Relaxed structures from a DFT study of Be on Ge's site in GeSe (Pnma)

They can include metastable forms and reference structures, such as a clean host or a free molecule. Learned potentials proposed many of the starting structures, and made any amorphous part.

A periodic cell (BeGe47Se48, charge -2), relaxed in r2SCAN+rVV10:
96
Lattice="-10.9665 0 9.0978 10.9665 0 9.0978 0 11.3908 9.0978" pbc="T T T"
Se -1.678 0.901 2.197
Ge -1.322 2.776 3.909
Se 3.86 0.951 4.492
Ge 1.365 0.938 5.106
Ge 1.343 4.727 5.091
Ge -4.117 0.904 6.268
Se 1.628 2.847 6.813
Se -1.613 4.655 6.826
Se 1.61 6.616 6.796
Se -1.619 0.911 6.892
Ge 4.124 2.888 7.395
Ge -1.326 6.661 8.435
Ge -1.355 2.82 8.576
Se -7.136 0.943 9.107
Se 3.857 0.966 9.095
Se 7.096 2.841 9.078
Se 3.843 4.779 9.101
Se -3.845 6.623 9.087
Se -3.856 2.833 9.157
Ge 1.353 0.943 9.639
Ge 1.33 4.787 9.74
Ge 0.816 8.719 9.719
Be -9.227 0.977 9.912
Ge 6.754 0.845 10.701
Ge -4.182 8.599 10.689
Ge 6.849 4.7 10.849
Ge -4.109 4.766 10.834
Ge -4.134 0.959 10.888
Se -9.367 2.78 11.227
Se -1.611 8.548 11.348
Se 1.577 10.55 11.347
Se 1.639 2.816 11.358
Se -1.615 4.734 11.421
Se -1.624 0.944 11.457
Se 1.574 6.581 11.498
Ge -6.885 2.843 11.886
Ge 4.165 2.834 11.918
Ge -6.846 6.64 11.933
Ge 4.056 6.634 11.904
Ge 4.075 10.416 11.876
Ge -1.323 10.459 13.024
Ge -1.311 6.664 13.081
Ge -1.328 2.851 13.156
Se 3.876 0.928 13.606
Se -7.117 4.729 13.616
Se 3.916 4.718 13.643
Se -7.158 8.537 13.633
Se 3.869 8.547 13.613
Se 7.131 2.774 13.657
Se -3.838 6.646 13.662
Se 7.071 6.569 13.656
Se -3.836 10.413 13.658
Se -3.808 2.795 13.805
Ge 1.406 4.761 14.129
Ge 1.367 1.024 14.156
Ge 1.385 8.566 14.176
Ge 6.849 4.666 15.354
Ge -4.098 4.756 15.409
Ge -4.12 8.528 15.364
Ge 6.978 8.472 15.442
Ge -3.949 0.861 15.589
Se 9.417 8.465 15.845
Se 1.665 2.861 15.888
Se 1.641 6.654 15.857
Se 1.674 10.441 15.906
Se -1.61 4.815 15.981
Se -1.624 8.556 15.985
Se -1.399 1.019 16.061
Ge 4.147 6.644 16.436
Ge 4.14 2.809 16.469
Ge -6.854 6.722 16.532
Ge 4.217 10.452 16.516
Ge -6.743 10.407 16.61
Ge -1.327 2.929 17.71
Ge -1.374 6.679 17.698
Ge -1.37 10.428 17.701
Se 3.883 4.745 18.143
Se 7.145 10.412 18.149
Se 3.866 8.52 18.176
Se -7.324 8.56 18.198
Se -3.881 6.657 18.278
Se -3.871 10.43 18.288
Ge 1.373 4.708 18.686
Ge 1.359 8.515 18.731
Ge -4.142 8.527 20
Se 1.622 6.608 20.425
Se 1.623 10.423 20.428
Se -1.628 4.735 20.505
Se -1.633 8.535 20.589
Ge 4.126 10.413 21.013
Ge -1.396 6.635 22.319
Ge -1.36 10.432 22.281
Se -3.834 10.44 22.885
Ge 1.263 8.499 23.314
Se 1.703 10.492 24.939
Ge 0.088 11.186 26.893

A periodic cell (BeGe47Se48, charge -2), relaxed in r2SCAN+rVV10:
96
Lattice="-10.9665 0 9.0978 10.9665 0 9.0978 0 11.3908 9.0978" pbc="T T T"
Ge -1.351 2.847 3.913
Se 3.872 0.943 4.492
Ge 1.377 0.973 5.085
Ge 1.387 4.721 5.079
Ge -4.121 0.962 6.255
Se 1.68 2.846 6.8
Se 1.64 6.633 6.767
Se -1.62 0.964 6.861
Se -1.626 4.711 6.87
Ge 4.242 2.845 7.428
Ge -1.37 2.83 8.58
Ge -1.364 6.596 8.579
Se 7.077 2.866 9.04
Se 3.845 0.927 9.083
Se -7.158 0.954 9.078
Se 3.861 4.771 9.075
Se -3.867 2.833 9.174
Se -3.865 6.618 9.171
Ge 1.343 0.955 9.616
Ge 1.353 4.773 9.615
Ge 1.357 8.585 9.605
Be -9.273 0.952 9.86
Ge 6.753 1.029 10.69
Ge 6.795 4.683 10.713
Ge -4.095 8.576 10.839
Ge -4.13 0.919 10.874
Ge -4.121 4.737 10.888
Se 1.586 10.538 11.217
Se 9.289 1.005 11.275
Se -9.337 2.776 11.309
Se 1.62 2.858 11.311
Se 1.61 6.671 11.325
Se -1.622 0.937 11.439
Se -1.612 8.546 11.394
Se -1.622 4.74 11.476
Ge -6.858 2.859 11.89
Ge 4.122 2.869 11.912
Ge -6.883 6.644 11.878
Ge 4.111 6.638 11.927
Ge 4.069 10.449 11.867
Ge -1.32 10.519 12.98
Ge -1.369 2.84 13.165
Ge -1.409 6.634 13.224
Se 3.861 0.953 13.595
Se 3.791 4.741 13.631
Se -7.09 4.75 13.602
Se -3.914 6.699 13.626
Se -7.083 8.549 13.594
Se 3.845 8.566 13.601
Se -3.839 10.496 13.632
Se 7.107 2.857 13.656
Se 7.1 6.63 13.666
Se -3.838 2.826 13.77
Ge 1.35 0.858 14.154
Ge 1.243 4.773 14.223
Ge 1.349 8.566 14.173
Ge -4.121 8.599 15.33
Ge 6.838 4.743 15.366
Ge -3.988 4.797 15.42
Ge 6.879 8.513 15.414
Ge -3.93 1.002 15.576
Se -1.545 4.807 15.806
Se 1.658 2.789 15.863
Se 1.615 6.668 15.888
Se -1.617 8.611 15.902
Se 1.622 10.45 15.893
Se -1.395 0.847 16.027
Se 9.37 8.454 15.961
Ge -6.817 6.651 16.446
Ge 4.191 2.84 16.538
Ge 4.126 6.607 16.47
Ge 4.127 10.423 16.462
Ge -6.813 10.474 16.471
Ge -1.329 6.599 17.51
Ge -1.368 10.446 17.648
Ge 9.661 10.359 17.692
Ge -0.018 2.151 17.805
Se -7.092 8.553 18.15
Se 3.775 4.733 18.161
Se -3.842 6.644 18.174
Se 3.852 8.523 18.163
Se -3.866 10.435 18.237
Se 7.108 10.434 18.171
Ge 1.161 4.677 18.758
Ge 1.339 8.516 18.761
Ge -4.106 8.501 19.914
Se -1.632 4.737 20.432
Se 1.63 10.448 20.423
Se 1.58 6.67 20.504
Se -1.614 8.53 20.507
Ge 4.156 10.447 20.984
Ge -1.352 6.591 22.17
Ge -1.33 10.417 22.231
Se -3.805 10.464 22.897
Ge 1.38 8.532 23.257
Se 1.659 10.409 24.984

A periodic cell (BeGe23Se24, charge -2), relaxed in r2SCAN+rVV10 with forces of up to 0.13 eV/Å left:
48
Lattice="0 -3.7969 -9.0978 0 -11.3908 0 -10.9665 0 -4.5489" pbc="T T T"
Ge -10.174 -6.452 -12.922
Se -9.389 -12.433 -11.786
Se -9.317 -8.625 -11.255
Se -9.427 -4.846 -11.092
Ge -6.946 -12.369 -10.976
Ge -6.821 -8.57 -10.823
Ge -6.899 -4.795 -10.81
Se -7.064 -10.528 -9.168
Se -7.204 -2.797 -9.21
Se -3.723 -12.446 -9.054
Se -3.784 -8.628 -9.052
Se -7.036 -6.704 -9.059
Ge -9.542 -6.53 -8.938
Se -3.568 -4.86 -8.944
Ge -9.525 -10.3 -8.635
Ge -9.697 -2.837 -8.629
Ge -4.129 -10.547 -7.397
Ge -4.156 -6.702 -7.396
Ge -4.144 -3.018 -7.389
Se -9.233 -12.286 -6.956
Se -9.359 -4.758 -7.045
Se -1.707 -10.505 -6.659
Se -9.168 -8.601 -6.73
Se -1.691 -2.912 -6.657
Se -1.692 -6.753 -6.596
Ge -6.92 -4.607 -6.243
Ge -6.797 -12.388 -6.137
Ge -6.668 -8.563 -6.131
Ge -1.367 -12.419 -5.003
Ge -10.678 -11.596 -4.994
Ge -1.425 -8.648 -4.902
Ge -1.437 -4.762 -4.886
Be -9.26 -9.755 -4.667
Se -7.128 -6.554 -4.592
Se -7.209 -10.517 -4.483
Se -3.912 -4.891 -4.528
Se -7.514 -2.82 -4.54
Se -3.828 -12.428 -4.373
Se -3.899 -8.763 -4.326
Ge -9.635 -6.505 -4
Ge -4.208 -6.777 -2.78
Ge -4.068 -3.016 -2.747
Ge -3.993 -10.692 -2.522
Se -1.651 -2.924 -2.263
Se -1.712 -6.722 -2.25
Se -1.402 -10.514 -2.075
Ge -1.318 -4.74 -0.642
Ge -1.254 -8.538 -0.533

A periodic cell (BeGe47Se48, charge -2), relaxed in r2SCAN+rVV10:
96
Lattice="-10.9665 0 9.0978 10.9665 0 9.0978 0 11.3908 9.0978" pbc="T T T"
Se -1.631 0.924 2.152
Ge -1.275 2.824 3.851
Se 3.866 1.02 4.386
Ge 1.393 1.003 5.025
Ge 1.354 4.754 5.068
Ge -4.093 0.944 6.232
Se 1.654 2.882 6.779
Se -1.581 4.688 6.792
Se 1.637 6.611 6.794
Se -1.601 0.951 6.866
Ge 4.138 2.927 7.394
Ge -1.291 6.686 8.413
Ge -1.322 2.858 8.543
Se -7.075 0.932 9.115
Se 3.87 0.996 9.068
Be -9.216 1.564 9.145
Se -3.826 2.859 9.142
Se 7.102 2.88 9.071
Se 3.852 4.781 9.142
Se -3.814 6.65 9.05
Ge 1.376 0.961 9.643
Ge 1.341 4.769 9.814
Ge 0.806 8.763 9.856
Ge -4.196 8.616 10.646
Ge 6.794 0.872 10.688
Ge -4.095 4.798 10.8
Ge 6.869 4.752 10.841
Ge -4.093 0.999 10.891
Se -9.374 2.844 10.979
Se -1.616 8.573 11.347
Se 1.675 2.792 11.387
Se -1.606 4.766 11.423
Se -1.597 0.985 11.466
Se 1.54 10.512 11.474
Ge -6.908 2.884 11.741
Se 1.607 6.5 11.662
Ge 4.032 10.437 11.814
Ge -6.828 6.685 11.896
Ge 4.201 2.806 11.967
Ge 4.131 6.614 11.984
Ge -1.287 10.494 13.006
Ge -1.325 6.699 13.08
Ge -1.329 2.888 13.177
Se -7.127 4.739 13.512
Se 7.175 2.806 13.616
Se 7.097 6.611 13.643
Se -7.138 8.544 13.639
Se 3.936 8.573 13.624
Se -3.815 10.446 13.631
Se 3.887 0.927 13.666
Se 3.962 4.675 13.722
Se -3.838 6.688 13.653
Se -3.808 2.842 13.794
Ge 1.441 4.866 14.059
Ge 1.434 8.65 14.054
Ge 1.368 1.025 14.299
Ge 6.886 4.697 15.324
Ge -4.092 4.799 15.4
Ge 7.014 8.514 15.443
Ge -4.107 8.575 15.353
Ge -3.922 0.912 15.587
Se 1.653 6.71 15.793
Se 9.456 8.506 15.841
Se 1.689 10.51 15.812
Se -1.604 4.851 15.97
Se -1.61 8.596 15.964
Se -1.391 1.012 16.082
Se 1.73 2.792 16.106
Ge 4.155 6.706 16.356
Ge 4.211 10.516 16.445
Ge 4.267 2.846 16.51
Ge -6.829 6.717 16.584
Ge -6.713 10.364 16.631
Ge -1.342 2.96 17.685
Ge -1.361 6.72 17.682
Ge -1.349 10.466 17.673
Ge -10.783 11.222 17.911
Se 3.938 4.843 18.119
Se 3.876 8.585 18.097
Se 7.166 10.438 18.127
Se -3.87 6.703 18.264
Se -7.297 8.539 18.263
Se -3.85 10.483 18.276
Ge 1.41 4.881 18.605
Ge 1.381 8.593 18.708
Ge -4.137 8.585 19.979
Se 1.646 6.702 20.396
Se 1.657 10.455 20.426
Se -1.608 4.793 20.464
Se -1.626 8.593 20.579
Ge 4.158 10.433 21.054
Ge -1.371 6.683 22.282
Ge -1.348 10.476 22.289
Se -3.816 10.489 22.887
Ge 1.278 8.496 23.329
Se 1.728 10.443 24.99

A periodic cell (BeGe23Se24), relaxed in HSE06:
48
Lattice="0 -3.7969 -9.0978 0 -11.3908 0 -10.9665 0 -4.5489" pbc="T T T"
Be -8.837 -14.207 -12.547
Se -9.308 -12.375 -11.526
Se -9.3 -8.513 -11.504
Se -9.317 -4.651 -11.511
Ge -6.846 -12.261 -10.815
Ge -6.848 -8.502 -10.848
Ge -6.823 -4.729 -10.81
Ge -1.379 -12.35 -9.603
Ge -1.365 -8.552 -9.611
Ge -1.392 -4.766 -9.603
Se -7.148 -6.618 -9.15
Se -7.181 -2.807 -9.166
Se -7.221 -10.378 -9.147
Se -3.852 -4.792 -9.05
Se -3.841 -12.369 -9.04
Se -3.825 -8.589 -9.041
Ge -9.674 -10.422 -8.55
Ge -9.624 -6.632 -8.597
Ge -9.646 -2.827 -8.582
Ge -4.163 -10.487 -7.357
Ge -4.175 -6.7 -7.374
Ge -4.183 -2.894 -7.368
Se -9.293 -12.33 -6.896
Se -9.35 -8.513 -6.881
Se -9.3 -4.731 -6.911
Se -1.692 -10.461 -6.755
Se -1.702 -6.661 -6.766
Se -1.72 -2.866 -6.778
Ge -6.822 -12.328 -6.341
Ge -6.856 -8.467 -6.329
Ge -6.831 -4.697 -6.308
Ge -1.358 -12.372 -5.095
Ge -1.351 -8.554 -5.085
Ge -1.358 -4.749 -5.104
Se -7.136 -10.409 -4.707
Se -7.158 -6.604 -4.63
Se -7.161 -2.804 -4.634
Se -3.814 -12.384 -4.498
Se -3.802 -8.579 -4.487
Se -3.81 -4.791 -4.489
Ge -9.613 -6.644 -4.093
Ge -9.621 -2.791 -4.084
Ge -4.156 -10.491 -2.821
Ge -4.143 -6.693 -2.809
Ge -4.156 -2.898 -2.822
Se -1.698 -10.464 -2.192
Se -1.684 -6.661 -2.188
Se -1.694 -2.864 -2.19

A periodic cell (BeGe23Se24, charge -1, net moment 1 μB), relaxed in HSE06:
48
Lattice="0 -3.7969 -9.0978 0 -11.3908 0 -10.9665 0 -4.5489" pbc="T T T"
Ge -9.746 -6.649 -13.069
Be -9.393 -14.309 -12.776
Se -9.457 -12.44 -11.549
Se -9.336 -8.562 -11.438
Se -9.369 -4.708 -11.442
Ge -6.986 -12.342 -10.933
Ge -6.833 -8.517 -10.885
Ge -6.889 -4.692 -10.867
Se -7.203 -10.441 -9.231
Se -7.113 -6.616 -9.194
Se -7.268 -2.806 -9.194
Se -3.736 -12.399 -9.066
Se -3.773 -8.567 -9.079
Se -3.347 -4.752 -9.038
Ge -9.671 -10.369 -8.697
Ge -9.589 -6.627 -8.695
Ge -9.752 -2.88 -8.631
Ge -4.065 -6.585 -7.468
Ge -4.11 -2.993 -7.458
Ge -4.133 -10.493 -7.428
Se -9.373 -12.304 -6.996
Se -9.346 -8.509 -6.983
Se -9.331 -4.753 -6.962
Se -1.719 -10.469 -6.702
Se -1.67 -6.705 -6.685
Se -1.716 -2.863 -6.64
Ge -6.901 -8.531 -6.287
Ge -6.872 -4.696 -6.292
Ge -6.912 -12.284 -6.247
Ge -1.424 -12.362 -5.001
Ge -1.459 -8.579 -4.989
Ge -1.447 -4.769 -4.954
Se -7.434 -10.428 -4.646
Se -7.261 -6.626 -4.64
Se -7.29 -2.809 -4.616
Se -3.917 -4.841 -4.521
Se -3.872 -12.386 -4.422
Se -3.92 -8.669 -4.416
Ge -9.729 -6.673 -4.049
Ge -4.209 -6.727 -2.805
Ge -4.056 -2.955 -2.77
Ge -4.081 -10.58 -2.652
Se -1.527 -10.365 -2.264
Se -1.725 -6.653 -2.277
Se -1.614 -2.881 -2.321
Ge -1.335 -4.704 -0.66
Ge -1.288 -8.495 -0.573
Ge -0.419 -0.471 -0.562

A periodic cell (BeGe23Se24, charge -2), relaxed in HSE06 with forces of up to 0.12 eV/Å left:
48
Lattice="0 -3.7969 -9.0978 0 -11.3908 0 -10.9665 0 -4.5489" pbc="T T T"
Ge -10.172 -6.443 -13.086
Ge -9.731 -10.394 -13.023
Be -9.287 -14.187 -12.839
Se -9.368 -12.398 -11.512
Se -9.392 -4.618 -11.431
Se -9.366 -8.584 -11.269
Ge -6.906 -12.338 -10.867
Ge -6.868 -8.517 -10.884
Ge -6.905 -4.698 -10.842
Se -7.066 -10.437 -9.181
Se -7.126 -6.608 -9.179
Se -3.755 -12.44 -9.101
Se -3.828 -8.602 -9.117
Se -7.259 -2.805 -9.14
Se -3.67 -4.816 -9.008
Ge -9.577 -10.273 -8.877
Ge -9.598 -6.612 -8.707
Ge -9.76 -2.84 -8.589
Ge -4.151 -10.534 -7.465
Ge -4.199 -6.662 -7.464
Ge -4.229 -2.997 -7.44
Se -9.259 -12.194 -7.034
Se -9.334 -8.51 -7.034
Se -9.378 -4.742 -6.957
Se -1.72 -10.511 -6.739
Se -1.707 -6.733 -6.73
Se -1.766 -2.91 -6.731
Ge -6.894 -8.488 -6.275
Ge -6.84 -12.309 -6.168
Ge -6.949 -4.603 -6.224
Ge -1.406 -12.435 -5.073
Ge -10.78 -11.617 -5.09
Ge -1.406 -8.621 -5.038
Ge -1.438 -4.785 -5.025
Se -7.273 -10.379 -4.598
Se -7.273 -6.586 -4.613
Se -3.912 -4.916 -4.593
Se -7.531 -2.761 -4.587
Se -3.857 -12.424 -4.451
Se -3.852 -8.756 -4.401
Ge -4.193 -6.787 -2.836
Ge -4.09 -3.024 -2.844
Ge -4.017 -10.656 -2.63
Se -1.725 -6.731 -2.281
Se -1.69 -2.951 -2.346
Se -1.429 -10.486 -2.151
Ge -1.382 -4.744 -0.692
Ge -1.271 -8.558 -0.558

A periodic cell (BeGe23Se24, charge +2), relaxed in HSE06:
48
Lattice="0 -3.7969 -9.0978 0 -11.3908 0 -10.9665 0 -4.5489" pbc="T T T"
Ge -10.001 -10.475 -12.94
Ge -10.054 -6.607 -12.938
Se -9.338 -8.528 -11.359
Se -9.245 -12.298 -11.338
Se -9.282 -4.747 -11.345
Ge -6.717 -12.213 -10.975
Ge -6.78 -8.414 -11.039
Ge -6.757 -4.637 -11.028
Be -10.246 -2.82 -10.997
Se -6.978 -10.298 -9.303
Se -6.96 -6.536 -9.322
Se -6.925 -2.76 -9.268
Se -3.736 -12.411 -9.106
Se -3.706 -8.633 -9.083
Se -3.756 -4.852 -9.134
Ge -9.419 -10.375 -8.864
Ge -9.407 -6.59 -8.878
Ge -9.332 -2.772 -8.695
Ge -4.305 -2.944 -7.58
Ge -4.106 -10.542 -7.417
Ge -4.126 -6.751 -7.435
Se -9.24 -8.478 -7.181
Se -9.239 -12.249 -7.145
Se -9.296 -4.696 -7.148
Se -1.666 -10.499 -6.695
Se -1.674 -6.675 -6.729
Se -1.487 -2.862 -6.589
Ge -6.934 -4.706 -6.159
Ge -6.862 -12.261 -6.128
Ge -6.88 -8.579 -6.131
Ge -1.368 -8.574 -5.031
Ge -1.38 -4.834 -4.958
Ge -1.381 -12.314 -4.908
Se -7.542 -10.426 -4.625
Se -7.494 -6.629 -4.604
Se -7.515 -2.788 -4.595
Se -3.863 -12.408 -4.537
Se -3.842 -8.6 -4.53
Se -3.854 -4.804 -4.522
Ge -4.156 -10.507 -2.861
Ge -4.146 -6.721 -2.846
Ge -4.136 -2.915 -2.837
Se -1.672 -10.492 -2.316
Se -1.669 -6.698 -2.26
Se -1.654 -2.899 -2.292
Ge -1.269 -8.603 -0.641
Ge -1.283 -4.793 -0.628
Ge -1.304 -0.98 -0.645

A periodic cell (BeGe23Se24, charge +1, net moment 1 μB), relaxed in HSE06:
48
Lattice="0 -3.7969 -9.0978 0 -11.3908 0 -10.9665 0 -4.5489" pbc="T T T"
Ge -9.82 -10.504 -13.033
Ge -9.844 -6.587 -13.05
Se -9.31 -8.529 -11.445
Se -9.223 -4.761 -11.366
Se -9.206 -12.29 -11.334
Ge -6.691 -12.185 -10.962
Ge -6.773 -8.466 -10.965
Ge -6.711 -4.758 -10.995
Be -10.179 -2.833 -11.003
Ge -1.363 -12.399 -9.662
Ge -1.416 -4.738 -9.642
Se -7.009 -6.603 -9.253
Se -6.931 -2.803 -9.304
Se -7.03 -10.336 -9.24
Se -3.867 -12.366 -9.099
Se -3.758 -8.606 -9.051
Se -3.892 -4.843 -9.119
Ge -9.5 -10.392 -8.801
Ge -9.483 -6.638 -8.823
Ge -9.347 -2.807 -8.655
Ge -4.759 -2.908 -7.691
Ge -4.151 -10.512 -7.383
Ge -4.167 -6.726 -7.394
Se -9.216 -12.305 -7.108
Se -9.252 -8.504 -7.084
Se -9.296 -4.713 -7.095
Se -1.689 -6.64 -6.775
Se -1.683 -10.48 -6.744
Se -1.387 -2.847 -6.618
Ge -6.813 -12.243 -6.205
Ge -6.846 -8.59 -6.219
Ge -6.911 -4.714 -6.211
Ge -1.342 -8.542 -5.106
Ge -1.331 -12.286 -4.964
Ge -1.353 -4.813 -5
Se -7.43 -10.437 -4.67
Se -3.811 -12.41 -4.563
Se -7.344 -6.641 -4.614
Se -7.36 -2.788 -4.618
Se -3.803 -8.575 -4.538
Se -3.837 -4.768 -4.529
Ge -4.161 -10.504 -2.903
Ge -4.14 -6.695 -2.858
Ge -4.145 -2.887 -2.837
Se -1.708 -10.478 -2.261
Se -1.681 -6.692 -2.2
Se -1.684 -2.867 -2.224
Ge -1.322 -4.774 -0.564

A periodic cell (BeGe23Se24), relaxed in DD-RSH-CAM:
48
Lattice="0 -3.7969 -9.0978 0 -11.3908 0 -10.9665 0 -4.5489" pbc="T T T"
Be -8.842 -14.207 -12.551
Se -9.308 -12.376 -11.524
Se -9.302 -8.514 -11.503
Se -9.318 -4.65 -11.51
Ge -6.836 -12.26 -10.816
Ge -6.839 -8.501 -10.849
Ge -6.813 -4.728 -10.81
Ge -1.37 -12.349 -9.601
Ge -1.355 -8.551 -9.608
Ge -1.383 -4.767 -9.6
Se -7.181 -2.807 -9.162
Se -7.223 -10.378 -9.144
Se -7.146 -6.617 -9.146
Se -3.853 -4.793 -9.054
Se -3.842 -12.369 -9.043
Se -3.826 -8.59 -9.045
Ge -9.686 -10.422 -8.551
Ge -9.633 -6.632 -8.598
Ge -9.657 -2.828 -8.583
Ge -4.171 -10.488 -7.355
Ge -4.185 -6.702 -7.374
Ge -4.193 -2.895 -7.367
Se -9.294 -12.331 -6.893
Se -9.353 -8.514 -6.877
Se -9.301 -4.731 -6.908
Se -1.69 -10.461 -6.757
Se -1.701 -6.661 -6.768
Se -1.719 -2.865 -6.781
Ge -6.813 -12.327 -6.343
Ge -6.847 -8.466 -6.331
Ge -6.821 -4.696 -6.308
Ge -1.348 -12.372 -5.093
Ge -1.34 -8.554 -5.083
Ge -1.348 -4.749 -5.104
Se -7.131 -10.409 -4.703
Se -7.158 -6.603 -4.627
Se -7.161 -2.803 -4.631
Se -3.814 -12.385 -4.502
Se -3.802 -8.58 -4.49
Se -3.809 -4.791 -4.492
Ge -9.623 -6.646 -4.096
Ge -9.632 -2.79 -4.086
Ge -4.165 -10.492 -2.82
Ge -4.152 -6.694 -2.808
Ge -4.165 -2.9 -2.821
Se -1.697 -10.465 -2.194
Se -1.683 -6.659 -2.191
Se -1.693 -2.864 -2.192

A periodic cell (BeGe23Se24, charge -1, net moment 1 μB), relaxed in DD-RSH-CAM:
48
Lattice="0 -3.7969 -9.0978 0 -11.3908 0 -10.9665 0 -4.5489" pbc="T T T"
Ge -9.762 -6.648 -13.068
Be -9.399 -14.308 -12.779
Se -9.455 -12.442 -11.546
Se -9.338 -8.562 -11.433
Se -9.368 -4.705 -11.441
Ge -6.974 -12.341 -10.932
Ge -6.821 -8.516 -10.886
Ge -6.878 -4.691 -10.866
Se -7.2 -10.44 -9.227
Se -7.106 -6.615 -9.189
Se -7.266 -2.804 -9.188
Se -3.733 -12.402 -9.07
Se -3.771 -8.567 -9.082
Se -3.35 -4.755 -9.042
Ge -9.679 -10.367 -8.702
Ge -9.594 -6.627 -8.697
Ge -9.762 -2.88 -8.632
Ge -4.075 -6.589 -7.467
Ge -4.12 -2.994 -7.459
Ge -4.143 -10.496 -7.431
Se -9.368 -12.303 -6.996
Se -9.345 -8.509 -6.982
Se -9.331 -4.753 -6.96
Se -1.72 -10.469 -6.704
Se -1.67 -6.703 -6.686
Se -1.718 -2.862 -6.642
Ge -6.89 -8.529 -6.286
Ge -6.862 -4.694 -6.291
Ge -6.899 -12.28 -6.243
Ge -1.417 -12.362 -4.999
Ge -1.454 -8.58 -4.986
Ge -1.44 -4.765 -4.95
Se -7.431 -10.425 -4.639
Se -7.263 -6.624 -4.637
Se -7.294 -2.807 -4.614
Se -3.921 -4.843 -4.526
Se -3.877 -12.387 -4.429
Se -3.926 -8.669 -4.42
Ge -9.742 -6.674 -4.047
Ge -4.222 -6.728 -2.803
Ge -4.067 -2.956 -2.775
Ge -4.096 -10.582 -2.651
Se -1.53 -10.372 -2.268
Se -1.724 -6.654 -2.278
Se -1.613 -2.872 -2.322
Ge -1.322 -4.702 -0.661
Ge -1.271 -8.501 -0.573
Ge -0.41 -0.481 -0.567

A periodic cell (BeGe23Se24, charge -2), relaxed in DD-RSH-CAM with forces of up to 0.11 eV/Å left:
48
Lattice="0 -3.7969 -9.0978 0 -11.3908 0 -10.9665 0 -4.5489" pbc="T T T"
Ge -10.175 -6.46 -13.082
Ge -9.743 -10.395 -13.022
Be -9.29 -14.187 -12.837
Se -9.365 -12.398 -11.507
Se -9.388 -4.623 -11.43
Se -9.365 -8.58 -11.266
Ge -6.89 -12.336 -10.867
Ge -6.855 -8.514 -10.884
Ge -6.889 -4.696 -10.84
Se -7.064 -10.436 -9.179
Se -7.121 -6.607 -9.175
Se -3.755 -12.44 -9.105
Se -3.827 -8.602 -9.119
Se -7.259 -2.803 -9.137
Se -3.67 -4.815 -9.012
Ge -9.583 -10.273 -8.877
Ge -9.604 -6.612 -8.709
Ge -9.773 -2.841 -8.587
Ge -4.164 -10.535 -7.466
Ge -4.21 -6.665 -7.466
Ge -4.24 -2.996 -7.439
Se -9.256 -12.196 -7.029
Se -9.334 -8.512 -7.032
Se -9.377 -4.744 -6.952
Se -1.721 -10.51 -6.745
Se -1.704 -6.733 -6.734
Se -1.767 -2.909 -6.736
Ge -6.883 -8.488 -6.275
Ge -6.824 -12.308 -6.163
Ge -6.936 -4.603 -6.227
Ge -1.399 -12.434 -5.073
Ge -10.797 -11.624 -5.092
Ge -1.398 -8.623 -5.036
Ge -1.429 -4.782 -5.024
Se -7.271 -10.377 -4.591
Se -7.274 -6.585 -4.611
Se -3.911 -4.917 -4.599
Se -7.52 -2.764 -4.584
Se -3.861 -12.424 -4.455
Se -3.857 -8.755 -4.406
Ge -4.206 -6.788 -2.835
Ge -4.102 -3.024 -2.849
Ge -4.04 -10.655 -2.628
Se -1.726 -6.728 -2.284
Se -1.692 -2.941 -2.348
Se -1.438 -10.486 -2.156
Ge -1.37 -4.739 -0.692
Ge -1.259 -8.557 -0.559

A periodic cell (BeGe23Se24, charge +2), relaxed in DD-RSH-CAM:
48
Lattice="0 -3.7969 -9.0978 0 -11.3908 0 -10.9665 0 -4.5489" pbc="T T T"
Ge -10.019 -10.477 -12.939
Ge -10.075 -6.606 -12.939
Se -9.341 -8.528 -11.356
Se -9.243 -12.297 -11.336
Se -9.284 -4.75 -11.342
Ge -6.705 -12.208 -10.978
Ge -6.773 -8.41 -11.042
Ge -6.749 -4.632 -11.033
Be -10.249 -2.82 -11.003
Se -6.974 -10.294 -9.301
Se -6.957 -6.533 -9.321
Se -6.923 -2.758 -9.268
Se -3.733 -12.413 -9.107
Se -3.703 -8.636 -9.086
Se -3.754 -4.855 -9.136
Ge -9.424 -10.378 -8.864
Ge -9.411 -6.593 -8.878
Ge -9.337 -2.772 -8.691
Ge -4.331 -2.947 -7.58
Ge -4.119 -10.545 -7.419
Ge -4.14 -6.754 -7.438
Se -9.236 -8.48 -7.174
Se -9.234 -12.248 -7.135
Se -9.291 -4.7 -7.142
Se -1.669 -10.499 -6.693
Se -1.678 -6.674 -6.731
Se -1.49 -2.861 -6.597
Ge -6.924 -4.706 -6.153
Ge -6.848 -12.261 -6.127
Ge -6.867 -8.574 -6.132
Ge -1.357 -8.572 -5.027
Ge -1.375 -4.83 -4.958
Ge -1.376 -12.317 -4.906
Se -7.535 -10.425 -4.62
Se -7.497 -6.629 -4.598
Se -7.519 -2.788 -4.591
Se -3.867 -12.41 -4.543
Se -3.842 -8.601 -4.534
Se -3.857 -4.803 -4.526
Ge -4.167 -10.509 -2.863
Ge -4.157 -6.722 -2.846
Ge -4.146 -2.915 -2.835
Se -1.671 -10.493 -2.323
Se -1.668 -6.699 -2.262
Se -1.651 -2.897 -2.295
Ge -1.254 -8.603 -0.642
Ge -1.269 -4.792 -0.629
Ge -1.292 -0.978 -0.645
